RbSnBr2I [P4/mmm] by PBE+D3(BJ) -> Hill shear modulus 8.80 GPa, E_Hill 23.02 GPa, single-crystal elastic constant C11 49.75 GPa, single-crystal elastic constant C12 6.96 GPa, single-crystal elastic constant C13 5.06 GPa
CuAu-ordered silver indium selenide, under biaxial strain of +3% in the (110) plane, other dimensions fixed by DFT (PBE) -> calculated band-gap energy 0.0 eV [experiment: unstrained AgInSe2 (I-42d): band gap = 1.23 eV (approximate)]
RuCoSi4 [R-3m] by MACE-MPA-0 (machine-learned potential) (remark: doubtful: it relaxed to a cell whose proportions differ from the given one's by over 8%) -> atomic volume 14 Å^3/atom
CHfN2Zr2 [P3m1, no. 156], -2% equibiaxial strain in (11-20) by DFT (PBE) -> a-axis length 3.229 Å, length of lattice vector c 7.824 Å, mass per unit volume 9.273 g cm⁻³, average nearest-neighbour interatomic distance 2.251 Å, d_min(Hf–first shell) 2.244 Å, longest Hf–X distance (X = first-shell neighbor) 2.316 Å
Al8BC5 [R-3m, no. 166] by PET-OMat-S (machine-learned potential) -> atomic volume 12 Å^3/atom
AuInK6S4 [R-3, no. 148] by DFT (PBE) (remark: doubtful: it includes the strain energy of another functional's geometry) -> E_f -0.8 eV/atom
N3VZr2 [I4/mmm, no. 139] by DFT (PBE) -> E_f -1.4 eV/atom
CsMn2O10Ta3 [P4/mmm, no. 123] by r2SCAN meta-GGA -> maximum spin magnetic moment on a single atom 4.620 μ_B
GaLi [Fd-3m, no. 227] by DFT-LDA (remark: doubtful) -> density of electronic states g(E) within roughly 0.2 eV on either side of the Fermi level 0.112 states/eV per atom
AlGaS2Te [Imm2, no. 44] by DFT-LDA -> reciprocal of the direction-averaged inverse hole effective mass 1.492 m0
tetragonal BaTiO3 [P4mm], +2% uniaxial strain along [100] by rigid-ion Morse (force field) (remark: doubtful) -> minimum optical phonon frequency ω_min at the Γ point (imaginary modes negative) 189.2 cm-1
LiMg2 [P-6m2] by DFT (PBEsol) -> density of electronic states g(E) within roughly 0.2 eV on either side of the Fermi level 0.442 states/eV per atom, ΔE relative to P-3m1 -7.96 meV per atom
rock salt germanium monosulfide by r2SCAN meta-GGA -> E_f -0.2 eV/atom [experiment: GeS (Pnma): formation enthalpy = -69 kJ/mol (298 K)]
MoWO6 [Amm2], +0.8% biaxial strain in the (001) plane by DFT (PBEsol) -> a-axis length 7.451 Å, cell length b 5.531 Å, length of lattice vector c 5.475 Å, mass per unit volume 5.532 g cm⁻³, average nearest-neighbour interatomic distance 1.794 Å, d_min(Mo–first shell) 1.738 Å
ordered Sn1.5Ge0.5C [P3m1, no. 156] by WC -> density of electronic states g(E) within roughly 0.2 eV on either side of the Fermi level 0.230 states/eV per atom
O6PbRu2Sr [Fm-3m, no. 225] by DFT (PBE) -> density of electronic states g(E) within roughly 0.2 eV on either side of the Fermi level 0.458 states/eV per atom, spin polarization near the Fermi level 3.76 %, maximum spin magnetic moment on a single atom 0.968 μ_B
ordered ZnSe0.25Te0.75 [R3m, no. 160] by DFT (PBE) -> E_f -0.6 eV/atom
β-strontium disilicide [I41/amd, no. 141] by r2SCAN meta-GGA -> density of electronic states g(E) within roughly 0.2 eV on either side of the Fermi level 0.284 states/eV per atom
copper aluminum ditelluride (CuAlTe2) [P3m1, no. 156] by DFT (PBE) (remark: without LO-TO splitting) -> highest-frequency Γ mode without LO–TO splitting 346 cm-1
CaHf2O6Sr [P4/mmm, no. 123] by r2SCAN meta-GGA (remark: doubtful) -> atomic volume 14 Å^3/atom
Sn3GeO8 [Immm], +1.5% biaxial strain in the (100) plane, other dimensions held by DFT (PBEsol) -> electron band mass 0.17 m0
zinc-blende GaN [F-43m], at 2 GPa by SevenNet-0 (machine-learned potential) -> atomic volume 12 Å^3/atom [experiment: GaN (P63mc) at ambient pressure: volume = 11.52 Å³/atom (diffraction)]
ordered In0.8Al0.2As [Cm, no. 8], uniaxial strain ∥ [010]: +3%, transverse dimensions constant by DFT (PBEsol) -> average nearest-neighbour interatomic distance 2.585 Å, d_min(In–first shell) 2.642 Å, longest In–X distance (X = first-shell neighbor) 2.666 Å
CuGe3Te4 [Cmmm, no. 65], at p = 8 GPa by DFT (PBE) -> a-axis length 7.946 Å, cell length b 11.29 Å, length of lattice vector c 3.998 Å, mass per unit volume 7.331 g cm⁻³, average nearest-neighbour interatomic distance 2.782 Å, d_min(Cu–first shell) 2.743 Å
MgO2Sn [Imma, no. 74], +1% equibiaxial strain in (001) by rev-vdW-DF2 -> a-axis length 5.576 Å, cell length b 5.630 Å, length of lattice vector c 8.688 Å, mass per unit volume 4.262 g cm⁻³, average nearest-neighbour interatomic distance 2.069 Å, d_min(O–first shell) 2.013 Å
Ti2W3 [C2/m] by PW91 -> density of electronic states g(E) within roughly 0.2 eV on either side of the Fermi level 1.107 states/eV per atom
Ga2Al4PAs5 [P3m1] by PBEsol+D3(BJ) -> E_f -0.3 eV/atom
MoS2Se2Ti [P3m1, no. 156], +1% axial strain in the [11-20] direction by PBE+D3(BJ) -> a-axis length 3.289 Å, length of lattice vector c 24.32 Å, mass per unit volume 5.301 g cm⁻³, average nearest-neighbour interatomic distance 2.462 Å, d_min(S–first shell) 2.396 Å, longest S–X distance (X = first-shell neighbor) 2.429 Å
AlGaN4Y2 [Cmmm, no. 65] by DFT (PBEsol) -> mass per unit volume 5.558 g cm⁻³, average nearest-neighbour interatomic distance 2.097 Å
ordered Hf0.25Ti0.75Si [P21/m, no. 11], -0.75% axial strain in the [100] direction by r2SCAN meta-GGA -> atomic volume 15 Å^3/atom
magnesium germanium nitride (MgGeN2) [P3m1, no. 156], -0.75% equibiaxial strain in (0001) by MACE-MPA-0+D3(BJ) (machine-learned potential) (remark: without LO-TO splitting) -> highest-frequency Γ mode without LO–TO splitting 812 cm-1
ordered InAs0.75Sb0.25 [Cm, no. 8], -1.6% axial strain in the [100] direction by DFT (PBEsol) -> longest In–X distance (X = first-shell neighbor) 2.789 Å, average strain perpendicular to the loading direction 0.417 %